Calculated properties

Hf3ZrO8 [Pm-3m]; HSE06@PBE; computed lowest direct band-gap energy E_dir 5.360 eV
Sc₃BN₄ [No. 6]; DFT (PBE); harmonic mean of the directional hole effective masses 1.064 m0
Heusler GaMnCo₂ [No. 225], at 12 GPa; DFT (PBE); atomic volume 11 A^3/atom
AuK₅PSb [No. 186]; DFT (LDA); formation energy -0.5 eV per atom
ScLiSe₂ [No. 74]; DFT (r2SCAN); atomic volume 20 A^3/atom
Li₂AsBiO₆ [No. 146]; DFT (PBEsol); computed energy gap 1.7 eV
NiAs-type CrTe, +2% uniaxial strain along [11-20]; DFT (r2SCAN); net magnetic moment μ 2.0 μB/atom; vs experiment: unstrained CrTe (NiAs type, P63/mmc): saturation moment per atom = 1.23 μB
Ga3Al2InSb6 [Cm], +1.6% uniaxial strain along [100]; SCAN; density of states within about 0.4 eV of the Fermi energy 0.389 states/eV per atom
ordered In₀.₅Ga₀.₂₅Al₀.₂₅P [No. 8]; SevenNet-0 (machine-learned potential); formation energy -0.3 eV per atom
Ga₄NPAs₂ [No. 160]; DFT (r2SCAN); density of states within about 0.2 eV of the Fermi energy 0.058 states/eV per atom
ordered KSn₀.₅Ge₀.₅Cl₃ [No. 6], -1.5% biaxial strain in the (100) plane; DFT (r2SCAN) (remark: doubtful); harmonic mean of the directional hole effective masses 1.160 m0
ZrMgH₆ [No. 166]; BLYP (remark: doubtful: the k-mesh, or the interpolation on it, may be too coarse); density of states within about 0.2 eV of the Fermi energy 0.033 states/eV per atom
ScB₅N₆ [No. 187]; PBE+D3(BJ); density of states within about 0.4 eV of the Fermi energy 0.122 states/eV per atom
TaScO₄ [No. 65]; DFT (PBEsol) (remark: doubtful: it includes the strain energy of another functional's geometry); formation energy -3.2 eV per atom
wurtzite GaP [P63mc]; DFT (LDA); computed energy gap 1.1 eV; vs experiment: GaP (P63mc): band gap = 2.19 eV (nanostructure, film, 10 K, photoluminescence excitation)
PdAg3Sn4 [P2/m]; r2SCAN+rVV10; density of states within about 0.2 eV of the Fermi energy 0.329 states/eV per atom